DFT results

Task: estimate the DFT (PBEsol) result for Ir2Rh4Al3Sn3 (Pmmm).
Answer: D(E) averaged from about 0.4 eV below to about 0.4 eV above E_F 0.412 states/eV per atom, Voigt–Reuss–Hill shear modulus 35.15 GPa, E_VRH 99.40 GPa, polycrystalline Poisson's ratio ν (Hill average) 0.414, polycrystalline P-wave velocity 4.593 km/s and v_t (polycrystal) 1.760 km/s

Measurements on unstrained SnS (alpha-SnS, orthorhombic Pnma) find a band gap of 1.05 eV.
Task: estimate the optB88-vdW result for beta-tin monosulfide (Cmcm) ((010) biaxial strain, ε = -1%).
Answer: computed bandgap 0.3 eV

Task: estimate the DFT (r2SCAN) result for HfPdSb (P-62m) (+1% biaxial strain in the (0001) plane).
Answer: lattice strain perpendicular to the (0001) planes -1.249 %

Task: estimate the hybrid DFT (HSE06) result for Ga3N2P (R32).
Answer: conduction-band effective mass 0.26 m_e

Q: What does DFT (r2SCAN) give for SrPtGe3 (I4mm) (biaxially strained by -4.5% in the (001) plane, cell otherwise fixed)?
A: The nearest-neighbor distance averaged over all atoms is 2.587 Å, the distance from germanium to the closest atom in its first coordination shell is 2.413 Å and the d_max from Ge to its first coordination shell is 2.609 Å.

Task: estimate the vdW-DF2 result for B7NP6 (R3m) (remark: doubtful: it includes the strain energy of another functional's geometry).
Answer: ΔH_f -0.3 eV/atom

Q: What does DFT (r2SCAN) give for Hg2MgSeTe2 (P3m1) (on the lattice of Hg2CdSeTe2)?
A: The nearest-neighbor distance averaged over all atoms is 2.770 Å and the average Mg-site bond length (4 nearest neighbors) is 2.736 Å.

Q: What does hybrid DFT (HSE06) give for GaB2N2Sb (Fmm2) (lattice fixed to that of GaB2N2As)?
A: The computed bandgap is 0.6 eV.

Q: What does DFT (r2SCAN) give for ordered Ta0.5Nb0.5N (Pm) (Pm ordering, 42% unlike pairs)?
A: The cell volume per atom is 11 Å³ per atom.

Task: estimate the r²SCAN0 result for FeGe2C6P6 (P-31m).
Answer: computed bandgap 2.0 eV

Task: estimate the DFT (LDA) result for NbSe2 (niobium diselenide) (P6_3mc) (under uniaxial strain of +1% in the [11-20] direction).
Answer: D(E) averaged from about 0.4 eV below to about 0.4 eV above E_F 0.747 states/eV per atom

Q: What does DFT (r2SCAN) give for Pt3BiSb2 (Cmcm)?
A: The ΔH_f is -0.4 eV/atom.